Calculated properties

DFT-r2SCAN gives fergusonite YNbO₄ (C2/c) a hole mass (harmonic mean over directions) of 1.817 m_e.

r²SCAN+D3(BJ) predicts that InGa₃Al₄Se₈ (P3m1) has a hole mass (harmonic mean over directions) of 0.690 m_e.

WC gives CaGeTe₂ (Fd3̄m) a hole mass (harmonic mean over directions) of 0.709 m_e.

DFT (LDA) predicts that Ga₂AlAs₃ (Cm) has a hole mass (harmonic mean over directions) of 0.103 m_e.

DFT (LDA) gives YSc2In3N6 (Cm) (remark: doubtful) a hole mass (harmonic mean over directions) of 0.600 m_e.

LAK gives TlPbI3 (Cmcm) (+3.6% biaxial strain in the (001) plane, other dimensions held) (remark: doubtful) a hole mass (harmonic mean over directions) of 0.872 m_e.

EV93 gives MgLi₄P₂ (P4₂/mnm) a hole mass (harmonic mean over directions) of 0.541 m_e.

DFT (LDA) predicts that HfS₃ (P2₁/m) has a hole mass (harmonic mean over directions) of 0.652 m_e.

DFT-r2SCAN predicts that Sr₄SnS₅ (I4/m) has a hole mass (harmonic mean over directions) of 0.381 m_e.

DFT (LDA) predicts that Pb₂ZnF₆ (I4/mmm) has a hole mass (harmonic mean over directions) of 1.134 m_e.

GLLB-SC predicts that CaPS3 (R-3) has a hole mass (harmonic mean over directions) of 1.696 m_e.

rev-vdW-DF2 predicts that K₂HfBr₅I (I4mm) (remark: doubtful) has a hole mass (harmonic mean over directions) of 0.879 m_e.

HSE06+D3 gives CB₄Cl₆O (R3m) (+1.5% shear, axes [0001] and [112̄0]) (remark: doubtful) a hole mass (harmonic mean over directions) of 4.309 m_e.

WC predicts that Y2Sc2InN5 (C2/m) has a hole mass (harmonic mean over directions) of 0.482 m_e.

GLLB-SC predicts that Ba5N2SeS (Cm) (remark: doubtful) has a hole mass (harmonic mean over directions) of 2.130 m_e.

DFT-PBEsol gives CdB₂O₄ (I4/m) a hole mass (harmonic mean over directions) of 1.480 m_e.

DFT-r2SCAN predicts that Al₂Si₂O₇ (Fd3̄m) (lattice fixed to that of Sc₂Si₂O₇) (remark: doubtful) has a hole mass (harmonic mean over directions) of 1.564 m_e.

rVV10 gives C₅H₄N₂O₃Se₂ (P1̄) (lattice fixed to that of C₅H₄N₂O₃S₂) (remark: doubtful) a hole mass (harmonic mean over directions) of 2.199 m_e.

DFT (LDA) predicts that Na3Nb2S11 (C2/c) has a hole mass (harmonic mean over directions) of 1.693 m_e.

r²SCAN+SOC gives RbBe₄As₃ (P4/mmm) (lattice fixed to that of CsBe₄As₃) a hole mass (harmonic mean over directions) of 0.271 m_e.

PBEsol+D3(BJ) predicts that GeS₂ (P4₂/nmc) (under 2 GPa) has a hole mass (harmonic mean over directions) of 1.097 m_e.

DFT-r2SCAN gives Sr₃Ti₂O₇ (Imm2) (lattice fixed to that of Ca₃Ti₂O₇) a hole mass (harmonic mean over directions) of 1.337 m_e.

Experiment gives ZrS3 (P21/m) at ambient pressure a hole mass of 0.87 m_e (along b, nano-ARPES). rev-vdW-DF2 predicts that ZrS3 (Cmcm) (at 1.5 GPa) (remark: doubtful) has a hole mass (harmonic mean over directions) of 1.841 m_e.

r²SCAN+D3(BJ) predicts that ZrSn₃SSe₇ (P3m1) has a hole mass (harmonic mean over directions) of 0.313 m_e.

DFT-PBEsol gives NaLiGeTeO₆ (R3) (remark: doubtful) a hole mass (harmonic mean over directions) of 4.829 m_e.

DFT-r2SCAN gives HfZrO₄ (P4̄m2) (ε_biax = +2.4% in the (001) plane, all other strains zero) (remark: doubtful) a hole mass (harmonic mean over directions) of 1.395 m_e.

DFT-PBEsol predicts that Mg₂SnTe₄ (I4̄2m) has a hole mass (harmonic mean over directions) of 0.515 m_e, a shear modulus (Hill average) of 9.19 GPa, a Young's modulus (Hill average) of 23.88 GPa, an elastic constant C11 of 26.60 GPa and an elastic constant C12 of 10.86 GPa.

LMBJ gives CaLi₄P₂ (R3̄m) a hole mass (harmonic mean over directions) of 0.516 m_e.

DFT-r2SCAN predicts that CuGaSi₂O₆ (R3) (under 5 GPa) (remark: doubtful) has a hole mass (harmonic mean over directions) of 4.524 m_e.

DFT-r2SCAN gives hexagonal LiO a hole mass (harmonic mean over directions) of 3.133 m_e.

DFT-PBEsol gives B₄P₃As (R3m) a hole mass (harmonic mean over directions) of 0.274 m_e, a shear modulus (Hill average) of 153.2 GPa, a Young's modulus (Hill average) of 349.2 GPa, an elastic constant C11 of 379.7 GPa and an elastic constant C12 of 61.60 GPa.

PBEsol+D3(BJ) predicts that Li₂CdGeS₃Se (Cm) (remark: doubtful) has a hole mass (harmonic mean over directions) of 1.429 m_e.